Calculated properties

We ran r2SCAN on Pt₃SeS₅ [P3m1] (under biaxial strain of +3% in the (0001) plane) (remark: doubtful) and found that its electronic DOS in a window of about ±0.2 eV centered on the Fermi energy is 0.081 states/eV per atom.

We ran PBE on Sc₂InAlN₄ [P2/m] (under +5.4% shear between [100] and [010]) and found that its calculated E_gap is 1.3 eV.

When MgGdPtIn₃ [Pmma] is calculated with PBE+U, the heat of formation is -0.5 eV/atom.

When CoNi₃Si₄ [R3] (uniaxially strained by +2% along [0001]) is calculated with PET-MAD-S 1.6 (machine-learned potential), the strain-induced change in total energy is 1.493 meV atom⁻¹ and the tension-positive uniaxial stress is 2.130 GPa.

We ran WC on wurtzite gallium phosphide (P = 2 GPa) and found that its volume is 20 A^3/atom. Measurements on GaP (F-43m) at ambient pressure find a volume of 20.24 Å³/atom (diffraction).

We ran GW (G0W0@PBEsol) on WMoS₃Se [P3m1] (under biaxial strain of -3% in the (0001) plane) and found that its calculated E_g (direct) is 2.056 eV.

When a 2D sheet of ZnHgBr₄ (+3.6% equibiaxial in-plane strain) is calculated with PBEsol, the average nearest-neighbour interatomic distance is 2.671 Å, the z_max − z_min of the atomic positions is 2.936 Å, the minimum distance from Zn to its nearest neighbors is 2.617 Å and the distance from Zn to its farthest first-shell neighbor is 2.678 Å.

We ran BLYP on CuAuO2 [R-3m] (at 8 GPa) (remark: doubtful: the run may have ended in a false, metastable or unconverged electronic or spin state) and found that its electronic DOS in a window of about ±0.2 eV centered on the Fermi energy is 0.933 states/eV per atom, its mean magnitude of the group velocity on the Fermi surface is 2.649 10⁵ m/s and its maximum local spin moment is 0.000 μB.

When Hf₃TiO₈ [P2/m] (under biaxial strain of +0.5% in the (100) plane) is calculated with SCAN, the strain-induced change in total energy is 0.549 meV atom⁻¹ and the direction-averaged in-plane stress σ_ip (positive for tension) is 1.677 GPa.

When CoNi3SiPb3 [Pm] is calculated with PBE, the electronic DOS in a window of about ±0.2 eV centered on the Fermi energy is 0.489 states/eV per atom.

We ran SCAN on TaRuC₂ [P4/mmm] and found that its electronic DOS in a window of about ±0.2 eV centered on the Fermi energy is 0.471 states/eV per atom, its mean magnitude of the group velocity on the Fermi surface is 3.384 10⁵ m/s, its spin polarization near the Fermi level is -43.80 % and its maximum local spin moment is 0.692 μB.

When ScLuO₃ [P3m1] (under biaxial strain of +2.4% in the (0001) plane) is calculated with PBE, the volume is 12 A^3/atom.

We ran PBEsol on rock-salt ScSb [Fm-3m] and found that its electronic DOS in a window of about ±0.2 eV centered on the Fermi energy is 0.185 states/eV per atom and its mean magnitude of the group velocity on the Fermi surface is 6.575 10⁵ m/s.

When MgZnO2 [Cm] is calculated with PET-MAD-S 1.6 (machine-learned potential), the volume is 12 A^3/atom.

We ran r2SCAN on Sr₃ZrHf₂O₉ [P4/mmm] (under biaxial strain of -2.25% in the (110) plane) (remark: doubtful) and found that its strain-induced change in total energy is 16.45 meV atom⁻¹.

When hexagonal BaTiO3 [P63/mmc] (+2% uniaxial strain along [0001], other dimensions held) is calculated with PBE, the average electron effective mass is 0.74 mₑ. Measurements on unstrained BaTiO3 (P4mm) find an electron mass of 6.5 m_e.

We ran SevenNet-l3i5 (machine-learned potential) on In3P2As [P3m1] (-1.5% biaxial strain in the (0001) plane, other dimensions held) and found that its strain-induced change in total energy is 5.481 meV atom⁻¹ and its direction-averaged in-plane stress σ_ip (positive for tension) is -2.234 GPa.

When In₂GaAlS₆ [P-6m2] is calculated with r2SCAN, the hole effective mass (harmonic mean over directions) is 1.080 mₑ, the Hill shear modulus is 32.80 GPa, the E_Hill is 87.24 GPa, the single-crystal elastic constant C11 is 123.1 GPa and the single-crystal elastic constant C12 is 85.19 GPa.

When InGa₂Al₂Sb₅ [R3m] is calculated with PBEsol, the a-axis lattice constant is 4.397 Å, the length of lattice vector c is 53.85 Å, the mass density is 5.067 g/cm3, the average nearest-neighbour interatomic distance is 2.671 Å, the minimum distance from In to its nearest neighbors is 2.755 Å and the distance from In to its farthest first-shell neighbor is 2.814 Å.

When a 2D sheet of Sb₂Ge₃O₉ (+1.5% in-plane uniaxial strain perpendicular to the shortest lattice vector, other dimensions fixed) is calculated with r2SCAN, the average electron effective mass is 5.19 mₑ.

We ran revTPSS on Ba2HfZrO6 [P4/mmm] (remark: doubtful: it includes the strain energy of another functional's geometry) and found that its heat of formation is -3.4 eV/atom.

When InGa₂AlO₆ [R3] (-3% [11-20] uniaxial strain, lateral dimensions fixed) is calculated with PBEsol, the average electron effective mass is 0.27 mₑ.

We ran PBE on a 2D sheet of tin selenide (remark: doubtful) and found that its distance from Se to its farthest first-shell neighbor is 3.257 Å.

When SnSiGe₂ [P3m1] is calculated with WC, the electronic DOS in a window of about ±0.2 eV centered on the Fermi energy is 0.063 states/eV per atom.

We ran PBE+U on Rb₃MnNi₂F₉ [P6₃/mmc] and found that its net magnetization is 0.0 μ_B/atom.

When copper(I) sulfide [I4₁/amd] (under biaxial strain of +0.75% in the (001) plane) is calculated with PBEsol, the a-axis lattice constant is 6.906 Å, the length of lattice vector c is 3.752 Å, the mass density is 5.908 g/cm3, the average nearest-neighbour interatomic distance is 2.227 Å, the minimum distance from S to its nearest neighbors is 2.227 Å and the distance from S to its farthest first-shell neighbor is 2.227 Å. Experimentally, unstrained Cu2S (phase not stated) has a density of 5.6 g/cm³ (293 to 298 K).

When a 2D sheet of tantalum disulfide (+4% equibiaxial in-plane strain) is calculated with PET-OMat-S (machine-learned potential), the strain-induced change in total energy is 44.35 meV atom⁻¹ and the mean in-plane stress (σ_xx + σ_yy)/2 (negative in compression) is 5.093 N/m.

When Ba2TiPbO6 [Amm2] is calculated with PBEsol, the volume is 14 A^3/atom.

When a 2D sheet of GeIn₂Te₄ is calculated with PBE (remark: doubtful), the electronic DOS in a window of about ±0.2 eV centered on the Fermi energy is 0.195 states/eV per atom.

When BaZn₂F₆ [P-3m1] is calculated with PBEsol, the heat of formation is -2.7 eV/atom.

When FePtPd [P3m1] (at the lattice parameters of FePtNi) is calculated with PBE, the average nearest-neighbour interatomic distance is 2.545 Å and the mean bond length between the Pd site and its 12 nearest neighbours is 2.664 Å.

We ran revPBE on elpasolite Rb2KGaF6 [Fm-3m] and found that its volume is 19 A^3/atom.